Simulation summary

Q: What does WC give for Y<sub>2</sub>SbSe (R-3m, No. 166) (at the lattice parameters of Sc<sub>2</sub>SbSe)?
A: The near-Fermi-level density of states (DOS, window half-width ≈ 0.2 eV) is 0.344 states/eV per atom and the Fermi-surface average of v<sub>F</sub> is 6.810 10⁵ m/s.

Task: estimate the r²SCAN result for half-Heusler HfIrBi (F-43m, No. 216).
Answer: V/N 22 Å3/atom

Task: estimate the PET-OMAD-S (machine-learned potential) result for RuRhPtAl<sub>3</sub> (Amm2, No. 38) (ε<sub>biax</sub> = -3% in the (001) plane).
Answer: lowest optical-branch frequency at the BZ center (negative for an imaginary mode) 115.7 cm⁻¹

Task: estimate the GGA-PBEsol result for Zr<sub>2</sub>AuC (P6<sub>3</sub>/mmc, No. 194).
Answer: electrical resistivity at 300 K 47 uOhm cm

Q: What does r²SCAN give for BaAlF<sub>6</sub> (Fm-3m, No. 225)?
A: The mass density is 2.730 g/cm³, the mean nearest-neighbour (NN) spacing is 1.894 Å, the cell parameter a is 8.782 Å and the average distance from the Ba site to its 6 nearest neighbors is 2.597 Å.

Task: estimate the Hartree-Fock result for LiScNiSi (F-43m) (+2.4% biaxial strain in the (001) plane) (remark: without LO-TO splitting).
Answer: ω<sub>max</sub>(Γ) 423 cm⁻¹

Task: estimate the HSE result for Fe<sub>2</sub>RhAu (C2/m, No. 12) (remark: doubtful: the run may have ended in a false, metastable or unconverged electronic or spin state).
Answer: largest on-site spin moment 3.498 Bohr magnetons

Q: What does r²SCAN+SOC give for La<sub>2</sub>AlSi (Pmc2<sub>1</sub>, No. 26)?
A: The near-Fermi-level density of states (DOS, window half-width ≈ 0.2 eV) is 0.915 states/eV per atom.

Q: What does SevenNet-0 (machine-learned potential) give for Sr2ZrTiO6 (Pm)?
A: The V/N is 18 Å3/atom.

Q: What does mBEEF give for Rb<sub>2</sub>PdF<sub>3</sub>Cl (Amm2, No. 38)?
A: The heat of formation is -2.2 eV per atom.

Task: estimate the rVV10 result for Pt<sub>3</sub>TeS<sub>5</sub> (Cm, No. 8) (-3% uniaxial strain parallel to [010]).
Answer: lowest optical-branch frequency at the BZ center (negative for an imaginary mode) 54.69 cm⁻¹

Task: estimate the HSE12 result for cubic Mg<sub>2</sub>Si (+1.5% [001]/[110] shear strain).
Answer: computed E<sub>g</sub> 0.7 eV
Measurements on unstrained Mg2Si (Fm-3m) find a band gap of 0.77 eV (extrapolated to 0 K).

Q: What does GGA-PBEsol give for VCu<sub>2</sub> (Immm, No. 71)?
A: The V/N is 12 Å3/atom.

Q: What does N12 give for Ge<sub>2</sub>Sn<sub>2</sub>S<sub>3</sub>Se (Cm, No. 8)?
A: The V/N is 23 Å3/atom.

Task: estimate the GGA-PBEsol result for CaZrGa (P4/nmm) (remark: without LO-TO splitting).
Answer: ω<sub>max</sub>(Γ) 214 cm⁻¹

Task: estimate the GGA-PBEsol result for CsRb<sub>3</sub>O<sub>4</sub> (C2, No. 5).
Answer: polycrystalline transverse sound velocity 1.649 km s⁻¹ and Debye temperature derived from elastic moduli 195.3 K